Computed values

GGA-PBE gives Ag1 Co1 Mn2 Sb2 (R3m, no. 160) (-3% [11-20] uniaxial strain) a cell length a of 4.307 angstrom, a length of lattice vector c of 21.80 angstrom, a ρ_calc of 7.570 g/cm³, a mean NN distance of 2.528 angstrom, a shortest Ag–neighbor distance in the first coordination shell of 2.694 angstrom and a longest Ag–neighbour distance in the first coordination sphere of 2.871 angstrom.
GGA-PBE predicts that Li2 O6 P1 Ta1 (R-3, no. 148) has a cell length a of 4.933 angstrom, a length of lattice vector c of 12.98 angstrom, a ρ_calc of 5.859 g/cm³ and a mean NN distance of 1.803 angstrom.
r²SCAN predicts that Al4 As1 P3 (Amm2, no. 38) (+1.2% [010] uniaxial strain) has a cell length a of 3.909 angstrom, a lattice constant b of 7.911 angstrom, a length of lattice vector c of 10.99 angstrom, a ρ_calc of 2.696 g/cm³, a mean NN distance of 2.387 angstrom and a shortest P–neighbor distance in the first coordination shell of 2.378 angstrom.
GGA-PBE predicts that Cd1 Mn1 S2 (Cm, no. 8) (+2.4% [100] uniaxial strain) has a cell length a of 7.135 angstrom, a lattice constant b of 4.032 angstrom, a length of lattice vector c of 7.055 angstrom, a ρ_calc of 4.044 g/cm³, a mean NN distance of 2.443 angstrom and a shortest Cd–neighbor distance in the first coordination shell of 2.543 angstrom.
r²SCAN+rVV10 gives Ge2Ga2O5 (P-3m1) a cell length a of 3.064 angstrom, a length of lattice vector c of 12.76 angstrom, a ρ_calc of 5.838 g/cm³ and a mean NN distance of 2.110 angstrom.
GGA-PBE gives Ba1 Fe1 Rh1 Si9 (C2/c, no. 15) a cell length a of 6.257 angstrom, a lattice constant b of 20.92 angstrom, a length of lattice vector c of 6.203 angstrom and a β angle of the conventional unit cell of 90.90 deg.
GGA-PBEsol predicts that a 2D sheet of Bi1 Cl3 has a cell length a of 6.985 angstrom, a mean NN distance of 2.720 angstrom and a separation of the outermost nuclei along the surface normal of 3.112 angstrom.
When unstrained Al3 Ni2 (P-3m1) is measured, the density is 4.787 g/cm³ (X-ray). GGA-PBE gives Al3 Ni2 (R-3m, no. 166) (+2% [0001] uniaxial strain) a cell length a of 2.755 angstrom, a length of lattice vector c of 31.57 angstrom, a ρ_calc of 4.762 g/cm³, a mean NN distance of 2.510 angstrom, a shortest Al–neighbor distance in the first coordination shell of 2.449 angstrom and a longest Al–neighbour distance in the first coordination sphere of 2.882 angstrom.
r²SCAN predicts that Ba1 O9 Sr2 Ti3 (P-3m1, no. 164) has a cell length a of 5.577 angstrom, a length of lattice vector c of 6.824 angstrom, a ρ_calc of 5.421 g/cm³ and a mean NN distance of 2.129 angstrom.
PBE+U predicts that C6 Co9 Gd2 (P6/mmm, no. 191) has a cell length a of 5.013 angstrom and a length of lattice vector c of 8.246 angstrom.
Experiment gives unstrained Co3 S2 Sn2 (R-3m) a = 5.367, c = 13.17 Å (powder XRD). Experiment gives unstrained Co3 S2 Sn2 (rhombohedral, R-3m) a density of 7.25 g/cm³ (298 K, calculated from X-ray cell). GGA-PBE predicts that Co3 S2 Sn2 (R-3m, no. 166) (under biaxial strain of +1% in the (0001) plane) has a cell length a of 5.442 angstrom, a length of lattice vector c of 13.09 angstrom, a ρ_calc of 7.098 g/cm³, a mean NN distance of 2.320 angstrom, a shortest Sn–neighbor distance in the first coordination shell of 2.688 angstrom and a longest Sn–neighbour distance in the first coordination sphere of 2.872 angstrom.
GGA-PBEsol predicts that Al2 Ga1 In1 N4 (Cm, no. 8) (under biaxial strain of +1% in the (001) plane) has a cell length a of 12.02 angstrom, a lattice constant b of 3.255 angstrom, a length of lattice vector c of 5.586 angstrom, a ρ_calc of 5.084 g/cm³, a mean NN distance of 1.936 angstrom and a shortest Al–neighbor distance in the first coordination shell of 1.879 angstrom.
GGA-PBEsol gives a sheet of NbWS4 (-2% uniaxial strain in its plane, at right angles to a shortest lattice vector) a cell length a of 3.250 angstrom, a lattice constant b of 5.499 angstrom, a mean NN distance of 2.405 angstrom, a separation of the outermost nuclei along the surface normal of 3.150 angstrom, a shortest Nb–neighbor distance in the first coordination shell of 2.437 angstrom and a longest Nb–neighbour distance in the first coordination sphere of 2.444 angstrom.
rVV10 predicts that Ge1 Sb1 Sc1 Se5 Sn1 (P3m1, no. 156) has a cell length a of 4.074 angstrom, a length of lattice vector c of 16.43 angstrom, a ρ_calc of 5.296 g/cm³, a mean NN distance of 2.818 angstrom, a shortest Ge–neighbor distance in the first coordination shell of 2.807 angstrom and a longest Ge–neighbour distance in the first coordination sphere of 2.967 angstrom.
GGA-PBEsol gives As2 Ga2 In2 P1 Sb1 (Pmm2, no. 25) a cell length a of 4.188 angstrom, a lattice constant b of 8.392 angstrom, a length of lattice vector c of 5.939 angstrom, a ρ_calc of 5.344 g/cm³, a mean NN distance of 2.503 angstrom and a shortest As–neighbor distance in the first coordination shell of 2.491 angstrom.
r²SCAN gives Ge1 Si7 W4 (Amm2, no. 38) (4 GPa) a cell length a of 9.072 angstrom, a lattice constant b of 4.534 angstrom, a length of lattice vector c of 7.812 angstrom, a ρ_calc of 10.38 g/cm³, a mean NN distance of 2.583 angstrom and a shortest Si–neighbor distance in the first coordination shell of 2.571 angstrom.
GGA-PBEsol gives TiNb2TaSi4 (Pmm2) (-1% uniaxial strain along [100]) a cell length a of 3.317 angstrom, a lattice constant b of 7.857 angstrom, a length of lattice vector c of 4.700 angstrom, a ρ_calc of 7.144 g/cm³, a mean NN distance of 2.607 angstrom and a shortest Si–neighbor distance in the first coordination shell of 2.584 angstrom.
GGA-PBE gives Ge2 Hf1 Nb1 O8 (C222, no. 21) (+2.4% [010] uniaxial strain) a cell length a of 5.469 angstrom, a lattice constant b of 10.45 angstrom, a length of lattice vector c of 5.468 angstrom, a ρ_calc of 5.791 g/cm³, a mean NN distance of 1.980 angstrom and a shortest O–neighbor distance in the first coordination shell of 1.956 angstrom.
In experiments on unstrained K2MnF4 (K2NiF4 type, I4/mmm), a = 4.174, c = 13.272 Å and the density is 3 g/cm³ (pycnometry). GGA-PBEsol predicts that K2NiF4-type K2MnF4 (under biaxial strain of -0.5% in the (001) plane) has a cell length a of 4.137 angstrom, a length of lattice vector c of 13.16 angstrom, a ρ_calc of 3.083 g/cm³, a mean NN distance of 2.220 angstrom, a shortest K–neighbor distance in the first coordination shell of 2.572 angstrom and a longest K–neighbour distance in the first coordination sphere of 2.931 angstrom.
In the lab, MnTe (hexagonal, P63/mmc) at ambient pressure shows a density of 6 g/cm³ (298 K). In the lab, MnTe (α, zinc blende, F-43m) at ambient pressure shows a = 6.338 Å (298 K). GGA-PBE predicts that zinc-blende MnTe (3 GPa) has a cell length a of 6.237 angstrom, a ρ_calc of 4.997 g/cm³, a mean NN distance of 2.701 angstrom and a shortest interatomic distance involving Mn of 2.701 angstrom.
In the lab, unstrained InAs (F-43m) shows a density of 5.655 g/cm³ (single crystal, 293 K). In the lab, unstrained InAs (wurtzite, P63mc) shows a = 4.274 Å. GGA-PBEsol predicts that wurtzite InAs (P6_3mc, no. 186) (under biaxial strain of -0.5% in the (11-20) plane) has a cell length a of 4.286 angstrom, a length of lattice vector c of 7.027 angstrom, a ρ_calc of 5.610 g/cm³, a mean NN distance of 2.629 angstrom, a shortest As–neighbor distance in the first coordination shell of 2.629 angstrom and a longest As–neighbour distance in the first coordination sphere of 2.636 angstrom.
r²SCAN predicts that S5 Se3 Zn8 (P3m1, no. 156) has a cell length a of 3.879 angstrom, a length of lattice vector c of 25.43 angstrom, a ρ_calc of 4.612 g/cm³, a mean NN distance of 2.357 angstrom, a shortest Se–neighbor distance in the first coordination shell of 2.413 angstrom and a longest Se–neighbour distance in the first coordination sphere of 2.458 angstrom.
GGA-PBEsol gives As1 Ga1 In1 Sb1 (C2/m, no. 12) (4 GPa) a cell length a of 5.849 angstrom, a lattice constant b of 5.537 angstrom, a length of lattice vector c of 5.960 angstrom, a ρ_calc of 7.444 g/cm³, a mean NN distance of 2.769 angstrom and a shortest Ga–neighbor distance in the first coordination shell of 2.769 angstrom.
GGA-PBE predicts that Cd1 Mg2 O4 Zn1 (P4mm, no. 99) has a cell length a of 3.129 angstrom, a length of lattice vector c of 9.013 angstrom, a ρ_calc of 5.463 g/cm³ and a mean NN distance of 2.106 angstrom.
Experimentally, unstrained GaPO4 (P3121) has a = 4.92 Å (powder, X-ray diffraction). Experimentally, unstrained GaPO4 (trigonal (quartz form), P3121) has a density of 3.54 g/cm³ (X-ray density). GGA-PBE predicts that quartz-type GaPO4 (under biaxial strain of +1% in the (0001) plane) has a cell length a of 5.060 angstrom, a length of lattice vector c of 11.20 angstrom, a ρ_calc of 3.304 g/cm³, a mean NN distance of 1.596 angstrom, a shortest Ga–neighbor distance in the first coordination shell of 1.841 angstrom and a longest Ga–neighbour distance in the first coordination sphere of 1.847 angstrom.
GGA-PBEsol gives Ca1 O3 Zn2 (R3, no. 146) (5 GPa) a cell length a of 5.774 angstrom, a length of lattice vector c of 15.98 angstrom, a ρ_calc of 4.726 g/cm³, a mean NN distance of 1.981 angstrom and an average distance from the Ca site to its 4 nearest neighbors of 2.180 angstrom.
rev-vdW-DF2 predicts that Mo4 Se3 Te5 (Pm, no. 6) (under biaxial strain of -2% in the (001) plane) has a cell length a of 5.848 angstrom, a lattice constant b of 3.378 angstrom, a length of lattice vector c of 13.85 angstrom, a ρ_calc of 7.643 g/cm³, a mean NN distance of 2.612 angstrom and a shortest Mo–neighbor distance in the first coordination shell of 2.532 angstrom.
GGA-PBEsol gives Au1 In1 N2 Sr4 (Amm2, no. 38) (+3.6% [100] uniaxial strain) a cell length a of 5.417 angstrom, a lattice constant b of 3.696 angstrom, a length of lattice vector c of 19.61 angstrom, a ρ_calc of 5.838 g/cm³, a mean NN distance of 2.638 angstrom and a shortest In–neighbor distance in the first coordination shell of 2.958 angstrom.
DFT-LDA gives Cu2 Nb1 O6 Ta1 (R32, no. 155) a cell length a of 5.114 angstrom, a length of lattice vector c of 28.32 angstrom, a ρ_calc of 7.720 g/cm³ and a mean NN distance of 1.944 angstrom.
When unstrained CdS2 (pyrite, Pa-3) is measured, a = 6.303 Å. GGA-PBEsol gives pyrite-type CdS2 (Pa-3) (+3% uniaxial strain along [111]) a cell length a of 6.310 angstrom, a ρ_calc of 4.673 g/cm³, a mean NN distance of 2.279 angstrom, a shortest Cd–neighbor distance in the first coordination shell of 2.674 angstrom, a longest Cd–neighbour distance in the first coordination sphere of 2.699 angstrom and a mean transverse normal strain of -0.958 %.
Experimentally, unstrained H1 O1 Rb1 (B33, Cmcm) has a density of 3.203 g/cm³. GGA-PBE predicts that H1 O1 Rb1 (Cmcm, no. 63) (under biaxial strain of +1% in the (001) plane) has a cell length a of 4.262 angstrom, a lattice constant b of 12.58 angstrom, a length of lattice vector c of 4.199 angstrom, a ρ_calc of 3.023 g/cm³, a mean NN distance of 1.574 angstrom and a shortest Rb–neighbor distance in the first coordination shell of 2.772 angstrom.
PBE+D3(BJ) predicts that Hf1 Mo1 Se4 (P-3m1, no. 164) (under biaxial strain of +1.5% in the (0001) plane) has a cell length a of 3.508 angstrom, a length of lattice vector c of 25.17 angstrom, a ρ_calc of 7.307 g/cm³, a mean NN distance of 2.617 angstrom, a shortest Mo–neighbor distance in the first coordination shell of 2.578 angstrom and a longest Mo–neighbour distance in the first coordination sphere of 2.582 angstrom.